Calculated properties

r2SCAN predicts that Cu2InAlS4 in I-42m (remark: without LO-TO splitting) has a highest-frequency Γ mode without LO–TO splitting of 452 1/cm.
HSE06+D3 predicts that O1-NiO2 in P-3m1 (+1.5% shear strain between [11-20] and [0001]) (remark: without LO-TO splitting) has a highest-frequency Γ mode without LO–TO splitting of 710 1/cm.
GAM gives In3AlAs2Sb2 in Pmm2, orthorhombic (+3% uniaxial strain along [010], other dimensions held) (remark: without LO-TO splitting) a highest-frequency Γ mode without LO–TO splitting of 290 1/cm.
PET-OMat-S (machine-learned potential) gives SnGePAs in R3m (remark: without LO-TO splitting) a highest-frequency Γ mode without LO–TO splitting of 296 1/cm.
PBEsol predicts that K4HCl2Br in P2/m (remark: without LO-TO splitting) has a highest-frequency Γ mode without LO–TO splitting of 455 1/cm.
r2SCAN predicts that BaSrCoNiO6 in F-43m, cubic (remark: doubtful; without LO-TO splitting) has a highest-frequency Γ mode without LO–TO splitting of 469 1/cm.
MACE-MPA-0 (machine-learned potential) gives Ru2Ga3 in I4/mmm, tetragonal (remark: without LO-TO splitting) a highest-frequency Γ mode without LO–TO splitting of 212 1/cm.
rVV10 predicts that Nb2TiSnS8 in P-1, triclinic (remark: without LO-TO splitting) has a highest-frequency Γ mode without LO–TO splitting of 323 1/cm.
PBEsol predicts that SnTaGe2 in Pmc21 (remark: without LO-TO splitting) has a highest-frequency Γ mode without LO–TO splitting of 235 1/cm.
PBEsol predicts that Ti6O in P-31m (+3.6% uniaxial strain along [0001]) (remark: without LO-TO splitting) has a highest-frequency Γ mode without LO–TO splitting of 501 1/cm.
PBEsol predicts that cubic Na3Sb (remark: without LO-TO splitting) has a highest-frequency Γ mode without LO–TO splitting of 167 1/cm.
HSE06 gives Rb4Na2AsP in P-6m2, hexagonal (on the lattice of K4Na2AsP) (remark: without LO-TO splitting) a highest-frequency Γ mode without LO–TO splitting of 186 1/cm.
r2SCAN gives FePdCu2 in P4mm, tetragonal (-1% uniaxial strain along [100]) (remark: without LO-TO splitting) a highest-frequency Γ mode without LO–TO splitting of 256 1/cm.
PBEsol gives SnBi3 in R-3m, rhombohedral (remark: without LO-TO splitting) a highest-frequency Γ mode without LO–TO splitting of 85 1/cm.
PBEsol predicts that NaAgTe in P63/mmc, hexagonal (remark: without LO-TO splitting) has a highest-frequency Γ mode without LO–TO splitting of 172 1/cm.
r2SCAN predicts that LiAg3I4 in I-42m (+3% biaxial strain in the (001) plane, other dimensions held) (remark: without LO-TO splitting) has a highest-frequency Γ mode without LO–TO splitting of 226 1/cm.
Measurements on Lu2C3N6 (R-3c) find a highest zone-centre phonon of 2080 cm⁻¹ (infrared). PBEsol gives Lu2C3N6 in R32, rhombohedral (remark: without LO-TO splitting) a highest-frequency Γ mode without LO–TO splitting of 2069 1/cm.
PBEsol predicts that Co2C in Pnnm, orthorhombic (remark: without LO-TO splitting) has a highest-frequency Γ mode without LO–TO splitting of 710 1/cm.
HSE06 gives Sr2PtAl in R3m (remark: without LO-TO splitting) a highest-frequency Γ mode without LO–TO splitting of 289 1/cm.
Measurements on unstrained GeO2 (rutile, P42/mnm) find a highest zone-centre phonon of 870 cm⁻¹ (B2g Raman). r2SCAN predicts that α-PbO2-type GeO2 in Pbcn, orthorhombic (+3.6% shear strain between [001] and [010]) (remark: without LO-TO splitting) has a highest-frequency Γ mode without LO–TO splitting of 825 1/cm.
PET-MAD-S 1.6 (machine-learned potential) gives ordered Cd0.25Zn0.75O in R3m, rhombohedral (remark: without LO-TO splitting) a highest-frequency Γ mode without LO–TO splitting of 589 1/cm.
PBEsol gives CuIn3Sb2Te2 in P-4m2 (-1% uniaxial strain along [100]) (remark: without LO-TO splitting) a highest-frequency Γ mode without LO–TO splitting of 183 1/cm.
SevenNet-0 (machine-learned potential) predicts that MgLaNi2Sb2 in P-3m1 (on the lattice of MgLaNi2As2) (remark: without LO-TO splitting) has a highest-frequency Γ mode without LO–TO splitting of 330 1/cm.
r2SCAN+D3(BJ) gives YBiO2I2 in P4mm, tetragonal (+2% biaxial strain in the (001) plane) (remark: without LO-TO splitting) a highest-frequency Γ mode without LO–TO splitting of 460 1/cm.